Tb2Pd2Pb (P4/mbm): theory against experiment

Volume. Calculations give 23.01 Å³/atom with PBE and 22.41 Å³/atom with r2SCAN. In the lab it is 22.15 Å³/atom (diffraction).